Simulation summary

GFN1-xTB (tight binding) predicts that In8P7As [R3] (-3.6% uniaxial strain along [0001]) has an atomic volume of 23.6 Å³/atom.

As measured, NaF (Fm-3m) has a volume of 12.49 Å³/atom (341 K, diffraction). r2SCAN+rVV10 predicts that rocksalt sodium fluoride [Fm-3m] has an atomic volume of 11.8 Å³/atom.

As measured, CaTiO3 (Pnma) has a volume of 11.17 Å³/atom (298 K, diffraction). optB88-vdW gives cubic perovskite calcium titanate an atomic volume of 11.6 Å³/atom.

PET-OMAD-S (machine-learned potential) predicts that InLiO [P4/mmm] has an atomic volume of 13.2 Å³/atom.

r²SCAN predicts that ordered Cd0.125Zn0.875S [P3m1] has an atomic volume of 20.2 Å³/atom.

PET-OMAD-S (machine-learned potential) predicts that Na2H2OS [Pm] has an atomic volume of 14.1 Å³/atom.

Experiment gives GeTe (Fm-3m) a volume of 27.16 Å³/atom (diffraction). PBEsol gives cubic germanium telluride [Fm-3m] an atomic volume of 25.6 Å³/atom.

PBE predicts that V2HfH4 [I4_1/a] (+1% equibiaxial strain in (100)) has an atomic volume of 8.3 Å³/atom.

PET-OMat-S (machine-learned potential) predicts that ordered CdS0.5Se0.5 [P4/mmm] (at 6 GPa) has an atomic volume of 20.7 Å³/atom.

As measured, CaTe (Fm-3m) has a volume of 31.93 Å³/atom (diffraction). r²SCAN gives rock-salt CaTe [Fm-3m] an atomic volume of 32.6 Å³/atom.

MACE-MPA-0 (machine-learned potential) gives WTa2C3 [I4/mmm] an atomic volume of 10.9 Å³/atom.

GFN1-xTB (tight binding) gives Ge2C3 [R-3m] an atomic volume of 11.2 Å³/atom.

PBEsol gives Ti3CoNi4Si4 [Pm] an atomic volume of 12.3 Å³/atom.

Experiment gives unstrained Lu2Si2O7 (C2/m) a volume of 12.51 Å³/atom (293 K, diffraction). SevenNet-l3i5 (machine-learned potential) gives thortveitite-type lutetium pyrosilicate (+1% equibiaxial strain in (001)) an atomic volume of 12.8 Å³/atom.

PBEsol gives ordered SnS1.75Se0.25 [R3m] an atomic volume of 23.5 Å³/atom.

r²SCAN predicts that ordered SnS0.5Te0.5 [P4/mmm] has an atomic volume of 28.7 Å³/atom.

MACE-MPA-0 (machine-learned potential) gives Fe3CoNi8 [P2/m] (-1.5% biaxial strain in the (010) plane) an atomic volume of 11.0 Å³/atom.

In the lab, HfSi (Pnma) shows a volume of 16.97 Å³/atom (diffraction). RPBE gives hafnium monosilicide (HfSi) [Cmmm] an atomic volume of 18.1 Å³/atom.

Experimentally, SiC (P3m1) has a volume of 10.34 Å³/atom (diffraction). PET-MAD-S 1.6 (machine-learned potential) predicts that 10H-silicon carbide [P3m1] has an atomic volume of 10.4 Å³/atom.

r²SCAN gives niobium phosphide (NbP) [P-6m2] an atomic volume of 16.0 Å³/atom.

SevenNet-l3i5 (machine-learned potential) gives Cd5S4Se [R3m] (+0.8% biaxial strain in the (10-10) plane) an atomic volume of 27.1 Å³/atom.

PET-OMAD-S (machine-learned potential) gives GeSi2 [C2/c] (-1.2% equibiaxial strain in (001)) an atomic volume of 20.4 Å³/atom.

PET-OMAD-S (machine-learned potential) predicts that ordered Ta0.25Nb0.75C [Cmmm] has an atomic volume of 11.0 Å³/atom.

PBEsol gives Ag8S [Immm] (initial space group Imm2) an atomic volume of 18.4 Å³/atom.